First-principles data

We ran r2SCAN on the (001) surface plane of strontium vanadium nitride SrVN$_2$ (space group P2$_1$/c) (Sr-terminated, with N beneath, from the bulk band edges) and found that its ionization energy is 2.63 eV.

We ran r2SCAN on Br$_\text{i}$ diffusion in ordered zincblende Si$_{0.5}$Ge$_{0.5}$ (q=+1) (remark: At the highest saddle the closed shell isn't the lowest electronic state; not checked against measurements) and found that its migration barrier (in all three dimensions) is 1.81 eV.

We ran r2SCAN with HSE06 band edges on N$_\text{O}$ in Y$_3$O$_4$Br (space group Cmcm) (8f site at (0, 0.27, 0.09), most favorable growth conditions for the defect) and found that its formation energy with Fermi level in mid gap is 1.60 eV.

We ran r2SCAN on PtS (space group P42/m) and found that its volume is 17.2 Å³ per atom. In the lab, PtS (P42/mmc) shows a volume of 18.36 Å³/atom (diffraction).

We ran r2SCAN on YB$_2$C$_2$(101) surface (space group P4/mbm) (terminated by a half-occupied layer of Y, with BC beneath) and found that its work function is 2.80 eV.

We ran r2SCAN on an isolated Sn solute atom in Mn-Pd compound Mn$_3$Pd$_5$ (space group Cmmm) (remark: it replaces Mn; with a chemical potential of -0.88 eV for the replaced atom) and found that its heat of solution from its element is -1.35 eV.

We ran r2SCAN+U on the (11$\bar{2}$0) surface plane of lanthanum iron aluminum oxide La$_2$FeAlO$_6$ (space group R$\bar{3}$) (O-terminated, with O and O beneath) and found that its moment within spheres of topmost atoms (Fe) is 3.81 μB.

When F$_\text{O}$ in Nd$_4$Na$_5$Si$_4$O$_{16}$F (space group I$\bar{4}$) (8g position, fractional coordinates 0.2, 0.77, 0.05, growth environment where the defect forms most readily) is calculated with r2SCAN with HSE06 band edges, the formation energy with Fermi level at valence band top (charge +1) is -3.21 eV, the formation energy with Fermi level at valence band top (charge 0) is 2.03 eV and the formation energy with Fermi level at valence band top (charge -1) is 6.95 eV.

We ran r2SCAN with HSE06 band edges on Va$_\text{S}$ in chalcopyrite GaCuS$_2$ and found that its unpaired electrons (charge 0) is 0.00, its unpaired electrons (charge -1) is 1 and its unpaired electrons (charge -2) is 0.00.

When N$_\text{Si}$ in barium silicide Ba$_2$Si (space group Pnma) (in the growth regime where the defect forms most readily) is calculated with r2SCAN with HSE06 band edges (remark: further charges may be stable), the formation energy with Fermi level in mid gap is 1.27 eV.

When neutral Va$_\text{O}$ in quartz-type BPO$_4$ (6c site (0.12, 0.72, 0.78), under O-rich conditions) is calculated with r2SCAN, the unrelaxed formation energy is 5.91 eV and the change of net moment is 0.0 μB.

When neutral Va$_\text{Sr}$ in strontium scandium chromium oxide Sr$_3$ScCrO$_6$ (space group R$\bar{3}$c) (Sr-rich conditions) is calculated with r2SCAN+U, the change of net moment is 2 μB.

We ran r2SCAN with HSE06 band edges on Sb on Sn's site in BeZnSn2As4 (space group I-4) (site 2d at 0 0.5 0.75, in the growth that favours it most) and found that its formation energy with Fermi level at valence band top (charge +1) is 0.16 eV and its formation energy with Fermi level at valence band top (charge 0) is 1.04 eV.

When Va$_\text{Sr}$ in Zn$_2$Sr$_2$O$_2$SeS (space group P3m1) (1b site (1/3, 2/3, 0.49)) is calculated with r2SCAN with HSE06 band edges, the emission width at 300 K (electron capture at charge -1) is 0.47 eV.

We ran r2SCAN with HSE06 band edges on C$_\text{P}$ in RhSbP (space group P2$_1$/c) and found that its transition level above valence band (0/-1) is 0.01 eV and its transition level below conduction band (0/-1) is 0.73 eV.

When Nb$_5$Si$_3$B(10$\bar{1}$1) surface (space group P6$_3$/mcm) (Nb$_2$B-terminated, with NbSi beneath and, on the other side, NbSi-terminated, with NbSi and NbSi beneath) is calculated with r2SCAN, the mean surface energy is 2.61 J/m² and the mean tensile surface stress averaged over directions is 2.0 N/m.